DFT results

At the PBEsol+DMFT level, Fe6PtPdNi2 (space group P4mm) shows a maximum long-time d-shell magnetic moment in the paramagnetic phase of 2.552 μB and a max. instantaneous d moment of 2.771 μB.
At the r2SCAN+SOC level, a (100) slab of tetragonal TaGeSb (space group P4/nmm) (t$_{film}$ = 7.4 Å) (remark: doubtful: it includes the strain energy of another functional's geometry) shows an E$_{surf}$ of 1.5 J/m2.
At the hybrid DFT (HSE06) level, a neutral Pt vacancy in RbKPtTe2 (space group Imm2) (40-atom cell, from the pure elements) (remark: doubtful: it includes the strain energy of another functional's geometry) shows a formation energy of 2.8 eV.
According to DFT (PBEsol), a V$_{Ir}$[0] center in tetragonal CoIrSi$_{4}$ (space group P4/mmm) (24 atoms per supercell, pure elements as reference) has a formation energy of 3.0 eV.
According to r2SCAN+D3(BJ), a 2D sheet of orthorhombic YSI (space group Pmmn) (1L) has a valence band maximum below the vacuum level of 6.9 eV.
At the PET-MAD-S 1.6 (machine-learned potential) level, a neutral Ta vacancy (site 3 of 3) in Ta3W2N5 (space group Amm2) (50-atom cell, from the pure elements) shows a formation energy of 0.4 eV.
At the DFT (r2SCAN) level, a neutral N vacancy (site 5 of 5) in GaAl5N5P (space group Cm) (36-atom cell) (remark: doubtful: two programs disagree under PBEsol) shows a total spin magnetic moment of the cell of 0.999 μB.
According to DFT (PBEsol), a (100) slab of tetragonal Cs$_{3}$PtO$_{4}$ (space group I4/mmm) (t$_{film}$ = 6.7 Å) has a work function φ of 3.8 eV.
According to PET-OMat-S (machine-learned potential), a Zr$_{Y}$ center in monoclinic YInGeS$_{4}$ (space group P2$_{1}$) (site fraction 1/4) has a substitution energy of 1.5 eV.
At the SCAN+rVV10 level, a (110) slab of tetragonal Zr$_{3}$Fe$_{2}$Cu (space group P4/mmm) (t$_{film}$ = 8.8 Å) (remark: doubtful: it includes the strain energy of another functional's geometry) shows an E$_{surf}$ of 2.1 J/m2.
According to DFT (r2SCAN), delafossite CuFeO$_{2}$ has a DOS within ~0.4 eV of E$_{F}$ of 0.242 states/eV per atom, a spin polarization around the Fermi energy of -1.43 % and a highest spin magnetic moment among all atomic sites of 4.102 μB. In experiments on it, the ordered moment is 4.4 μB (for Fe, by neutron diffraction).
At the hybrid DFT (HSE06) level, a V$_{U}$[0] center in orthorhombic UWB$_{4}$ (space group Cmmm) (24-atom host supercell) (remark: doubtful) shows a total spin magnetic moment of the cell of 5.946 μB.
At the hybrid DFT (HSE06) level, a (110) slab of tetragonal La$_{2}$Pd$_{2}$O$_{5}$ (space group P4$_{2}$/m) (t$_{film}$ = 9.4 Å) shows an E$_{surf}$ of 1.2 J/m2.
According to r2SCAN-L, Ru substituting for Nb in 2H-NbS2 (space group P63/mmc) (1 in 8) (remark: doubtful: it includes the strain energy of another functional's geometry) has a substitution energy of 1.2 eV.
According to hybrid DFT (HSE06), a (11-20) slab of rhombohedral LaOH (space group R-3m) (t$_{film}$ = 4.0 Å) has an E$_{surf}$ of 0.8 J/m2.
At the HISS+SOC level, monoclinic Ga$_{4}$AlP$_{4}$Sb (space group Cm) shows a computed minimum direct band gap of 1.747 eV.
At the hybrid DFT (HSE06) level, trigonal Ga$_{6}$PAs$_{2}$Sb$_{3}$ (space group P3m1) shows a computed highest occupied to lowest unoccupied eigenvalue gap of 0.035 eV.
According to r2SCAN+D3(BJ), monoclinic HfSn$_{3}$S$_{4}$Se$_{2}$Te$_{2}$ (space group Cm) has a ΔH$_{f}$ of -0.6 eV atom⁻¹.
At the DFT (PBEsol) level, monoclinic LiSrMgSiN$_{3}$ (space group C2/m) shows a mean electronic dielectric constant ε$_{∞}$ of 4.927 and a directionally averaged long-wavelength refractive index of 2.220.
According to DFT (r2SCAN), rhombohedral MgAl$_{2}$HfO$_{6}$ (space group R3) has an electron band mass of 0.86 mₑ.
At the DFT (PBEsol) level, a (11-20) slab of rhombohedral Cd$_{4}$SnS$_{4}$Se (space group R3m) (t$_{film}$ = 7.8 Å) shows an E$_{vac}$ − E$_{CBM}$ of 4.4 eV.
At the rev-vdW-DF2 level, Al replacing Si in Cu1 Ga1 O4 Si1 (space group I2_12_12_1) (1 out of 4) shows a computed largest energy gap near the Fermi level of 0.556 eV and a computed highest occupied to lowest unoccupied eigenvalue gap of 0.000 eV.
At the DFT (r2SCAN) level, a neutral Ti-site vacancy in Cr1 Ir6 Ti1 (space group P4/mmm) (32-atom supercell) shows a DOS within ~0.4 eV of E$_{F}$ of 0.835 states/eV per atom, a spin polarization around the Fermi energy of 19.56 %, a total spin magnetic moment of the cell of 3.272 μB and a highest spin magnetic moment among all atomic sites of 2.255 μB.
At the MACE-MPA-0 (machine-learned potential) level, tetragonal MgIrSn (space group P4/nmm) shows a B$_{0}$ of 80 GPa.
At the DFT (PBEsol) level, an O$_{N}$ center in rhombohedral VTi$_{3}$C$_{3}$N (space group R3m) (site fraction 1/4) shows a DOS within ~0.4 eV of E$_{F}$ of 0.363 states/eV per atom.
At the DFT (r2SCAN) level, Br substituting for S (next to 1 Pb, 3 Rb and 2 Th) in Rb2ThPbS4 (space group P2/m) (6.25% Br) shows a cell parameter a of 7.482 Å, a cell parameter along the b axis of 4.278 Å, a lattice parameter c of 8.020 Å, a ⟨d$_{NN}$⟩ (dopant site, 6-fold coordination) of 3.274 Å and a relative change in volume per atom of 0.742 %.
According to hybrid DFT (HSE06), cubic CeAgCd$_{2}$ (space group Fm-3m) has a DOS within ~0.2 eV of E$_{F}$ of 0.355 states/eV per atom, a spin polarization around the Fermi energy of -9.72 % and a highest spin magnetic moment among all atomic sites of 0.993 μB.
According to SevenNet-l3i5 (machine-learned potential), a Sc$_{i}$[0] center in orthorhombic ScGe (space group Pnma) (supercell size: 32 atoms, chemical potential limit: Sc-rich) has a formation energy of 3.3 eV.
According to DFT (LDA), a Re$_{Cu}$ center in L21 TiCu$_{2}$Al (doped with 6.25% rhenium) has a DOS within ~0.4 eV of E$_{F}$ of 0.445 states/eV per atom.
At the CAM-B3LYP level, a V$_{La}$[0] center in monoclinic La$_{2}$WO$_{6}$ (space group P2$_{1}$/c) (36-atom host supercell) shows a computed largest energy gap near the Fermi level of 5.612 eV, a computed highest occupied to lowest unoccupied eigenvalue gap of 5.612 eV, a total spin magnetic moment of the cell of 1 μB and a highest spin magnetic moment among all atomic sites of 0.786 μB.
At the DFT (PBEsol) level, Mn substituting for Ti (site 1 of 3) in HfTi3C2N2 (space group P4mm) (1 in 12) shows a substitution energy of 3.7 eV.
At the hybrid DFT (HSE06) level, a V$_{Y}$[0] center (site 5 of 5) in tetragonal LaY$_{14}$Zr (space group P4/mmm) (32-atom host supercell) shows a DOS within ~0.4 eV of E$_{F}$ of 1.311 states/eV per atom.